Simulation summary

[PET-MAD-S 1.6+D3(BJ) (machine-learned potential)] rhombohedral Ga5P2As2Sb (R3m): bulk modulus = 67 GPa
[r²SCAN+D3(BJ)] α-As2Te3 (C2/m), 2D form, 1-layer-thick film: mean electron mass = 0.13 m_e
[PBE+D3(BJ)] monoclinic SnPtS4 (P2/m), neutral S interstitial (S(i)), 24-atom supercell: largest shift of a host atom = 1.377 Å
[DFT-PBEsol] rhombohedral ZnSiN2 (11-20) (R-3m), 8.5 Å thick: surface energy = 2.00 J/m2
[DFT-PBEsol] rhombohedral RbO3I (R3m): volume = 18.0 Å³/atom; vs measured: RbO3I (Pm-3m): volume 18.47 Å³/atom (diffraction)
[PBEsol+D3] La3SiI5 (P-1), (001) surface, 9.1 Å film: electron affinity = 3.49 eV
[DFT-PBE] monoclinic LiCuO (C2/m): calculated widest gap near the Fermi level = 1.344 eV, calculated gap between filled and empty levels = 1.344 eV
[SevenNet-l3i5 (machine-learned potential)] rock-salt LiF, S substitutional on F (S(F)), sublattice concentration 1/27: substitution energy = 6.43 eV
[DFT (LDA)] tetragonal Bi2O2Se (101) (I4/mmm), 3.7 Å thick: calculated smallest direct gap = 1.821 eV
[rev-vdW-DF2] rhombohedral GeBiSbSe4 (R3m), neutral vacant Se site (Va(Se)) (next to 3 Bi and 3 Ge), 28-atom supercell: mean outward shift of the defect site's first shell of neighbours = -0.080 Å, largest shift of a host atom = 0.165 Å
[DFT-PBEsol] orthorhombic YScAlInN4 (Pmm2): mean electronic relative permittivity = 8.595, long-wavelength refractive index (mean over directions) = 2.932
[DFT-PBEsol] orthorhombic SrCuO2 (001) (Cmcm), 4.0 Å thick: ionization energy = 4.29 eV
[DFT-PBEsol] rhombohedral MgPb (11-20) (R-3m), 8.9 Å thick: density of states within about 0.2 eV of the Fermi level = 0.523 states/eV per atom
[r²SCAN+D3(BJ)] orthorhombic AlOCl (Pmmn), F substitutional on O (F(O)), sublattice concentration 1/8: substitution energy = 3.42 eV
[DFT-PBEsol] hexagonal V2STe2 (P-6m2): volume = 21.3 Å³/atom
[DFT-PBE] rhombohedral InGaS3 (R3c): energy of formation = -0.48 eV/atom
[DFT-PBE] tetragonal Pd5CdSe (P4/mmm): density of states within about 0.4 eV of the Fermi level = 0.377 states/eV per atom
[DFT-PBEsol] triclinic Mg2CdHgTe4 (P1), neutral vacant Hg site (Va(Hg)), 32-atom supercell (remark: doubtful): net spin moment of the cell = 0.066 μB
[DFT-r2SCAN] orthorhombic ordered Ge0.5Si0.5O2 (Cmmm), B substitutional on Si (B(Si)), sublattice concentration 1/8: lattice constant a = 6.069 Å, lattice constant b = 6.139 Å, lattice constant c = 2.768 Å, mean distance from the doped site to its 6 nearest neighbours = 1.965 Å, change in volume per atom = 0.781 %
[DFT-PBEsol] CuPt-type GaAs0.5Sb0.5 (11-20), 6.3 Å thick: calculated band gap = 0.00 eV; vs measured: bulk GaAs0.5Sb0.5 (alloy, F-43m): band gap 0.81 eV
[DFT-r2SCAN] triclinic YInZn2Si2N6 (P1) (remark: doubtful): hole mass (harmonic mean over directions) = 1.425 m_e
[DFT-PBE] BN (F-43m): volume = 5.9 Å³/atom; vs measured: volume 5.91 Å³/atom (diffraction)
[DFT-PBE] TiNbO4 (I-4m2): volume = 12.6 Å³/atom
[MACE-MPA-0 (machine-learned potential)] tetragonal Ni12Ge2AlSi (I4/mmm): transverse speed of sound in a polycrystal = 3.100 km/s, elastic Debye temperature = 460.9 K